Computed values

At the r²SCAN+rVV10 level, Tl$_5$ScO$_4$ in C2/c shows a mean atomic volume of 20.1 A^3/atom.
According to DFT-r2SCAN, Ba2NiGe3 in P6/mmm has a mean atomic volume of 26.2 A^3/atom.
According to DFT-r2SCAN, Na$_2$MgHg$_3$ in P6$_3$/mmc has a mean atomic volume of 24.7 A^3/atom.
At the r²SCAN+rVV10 level, Ba$_5$In$_4$Te$_4$S$_7$ in Imm2 shows a mean atomic volume of 31.6 A^3/atom. In experiments on it, the volume is 31.43 Å³/atom (293 K, diffraction).
According to DFT-r2SCAN, Mg$_3$(BO$_3$)(OH)$_3$ in P6$_3$/m has a mean atomic volume of 8.5 A^3/atom. When Mg3(BO3)(OH)3 (P63/m) is measured, the volume is 8.27 Å³/atom (diffraction).
At the DFT-r2SCAN level, Mn3MoN4 in P-43m shows a mean atomic volume of 12.2 A^3/atom.
According to DFT-HSE06, PbPdF$_4$ in I4/mcm has a mean atomic volume of 15.9 A^3/atom.
At the r²SCAN+rVV10 level, Na$_2$OsSbO$_6$ in R32 shows a mean atomic volume of 11.1 A^3/atom.
At the DFT-HSE06 level, ZrGe$_2$O$_6$ in C2/m shows a mean atomic volume of 10.8 A^3/atom.
According to DFT-r2SCAN, orthorhombic perovskite lanthanum manganese oxide has a mean atomic volume of 12.0 A^3/atom. In experiments on it, the volume is 12.24 Å³/atom (298 K, diffraction).
According to DFT-HSE06, Sc2O2S in P63/mmc has a mean atomic volume of 13.4 A^3/atom. In experiments on it, the volume is 13.43 Å³/atom (diffraction).
At the r²SCAN+rVV10 level, Eu3PbN in Pm-3m shows a mean atomic volume of 25.2 A^3/atom.
At the DFT-PBE level, NbSe2Cl2 in P-1 shows a mean atomic volume of 27.9 A^3/atom. In experiments on NbSe2Cl2 (P-1), the volume is 23.68 Å³/atom (diffraction).
At the r²SCAN+rVV10 level, LiNbN$_2$ in Fdd2 shows a mean atomic volume of 10.1 A^3/atom.
At the r²SCAN+rVV10 level, HgCdTe$_2$ in P2$_1$2$_1$2$_1$ shows a mean atomic volume of 33.5 A^3/atom.
At the DFT-PBE level, VP2O7 in Cm shows a mean atomic volume of 9.6 A^3/atom. As measured, VP2O7 (P21) has a volume of 12.38 Å³/atom (diffraction).